BEEF-vdW gives Hf4Nb4ZnIn (Cmmm, #65) a volume of 20 Å³ per atom.

r2SCAN+D4 gives LiBiS2 (R-3m, #166) (+1.5% (0001) biaxial strain) an energy difference ΔE with respect to the unstrained lattice of 3.219 meV per atom and a mean in-plane normal stress in the tension-positive convention of 1.655 GPa.

DFT-PBEsol gives CdHg5S4Te2 (P3m1, #156) (+2% uniaxial deformation along [11-20]) an energy difference ΔE with respect to the unstrained lattice of 1.464 meV per atom and a uniaxial tensile stress (negative in compression) of 0.821 GPa.

DFT-PBEsol predicts that Ba3Hf3Sb5P (Cm) has a B0 of 57 GPa.

DFT (LDA) gives Ba3Sb2O8 (R-3m, #166) ((0001) plane strained biaxially by +2.4%, remaining dimensions unchanged) a theoretical Eg (direct) of 2.702 eV.

TASK predicts that Pb3SnS2Se2 (R-3m) (remark: doubtful) has a hole effective mass (harmonic mean over directions) of 0.146 m_e.

DFT (LDA) gives CuZn3Te4 (P-43m, #215) (-1% (110) biaxial strain) a theoretical energy band gap of 0.0 eV.

r2SCAN+SOC predicts that IrIn2 (C2/m, #12) (+3% (001) biaxial strain) has an electronic DOS in a window of about ±0.2 eV centered on the Fermi energy of 0.473 states/eV per atom.

r2SCAN-L gives MnRhPtGa (F-43m, #216) (cell parameters taken from MnRhPtAl) an electronic DOS in a window of about ±0.2 eV centered on the Fermi energy of 0.416 states/eV per atom, an average band velocity magnitude at EF of 5.281 10⁵ m/s, a spin polarisation of the electronic states near the Fermi level of 3.54 % and a largest atomic spin magnetic moment of 3.849 μB.

PET-OMAD-S (machine-learned potential) gives Na3As-type Na3P a volume of 23 Å³ per atom. In experiments on Na3P (P63/mmc), the volume is 23.32 Å³/atom (165 K, diffraction).

HSEsol predicts that cotunnite HfO2 (Pnma, #62) (-3% strain along [010], no Poisson relaxation) has a theoretical energy band gap of 4.6 eV. In experiments on unstrained HfO2 (phase not stated), the band gap is 5.6 eV.

DFT-r2SCAN gives CdPt5P (P4/mmm) a volume of 16 Å³ per atom.

DFT-r2SCAN predicts that Th2NAsO (P3m1, #156) (+1.5% (0001) biaxial strain) (remark: without LO-TO splitting) has a highest phonon wavenumber at q = 0 (without LO–TO splitting) of 495 cm⁻¹.

DFT-r2SCAN predicts that Au2AsPO8 (C2) (+3.6% uniaxial strain along [010]) has a length of lattice vector c of 7.748 Å and a density of 5.822 g/cm^3.

DFT-PBEsol gives BaNa2HfSe3S (Cm, #8) a theoretical Eg (direct) of 2.232 eV.

MACE-MPA-0+D3(BJ) (machine-learned potential) predicts that Ca3Sb2S4Te2 (R-3m, #166) (-1.5% (0001) biaxial strain) (remark: without LO-TO splitting) has a highest phonon wavenumber at q = 0 (without LO–TO splitting) of 303 cm⁻¹.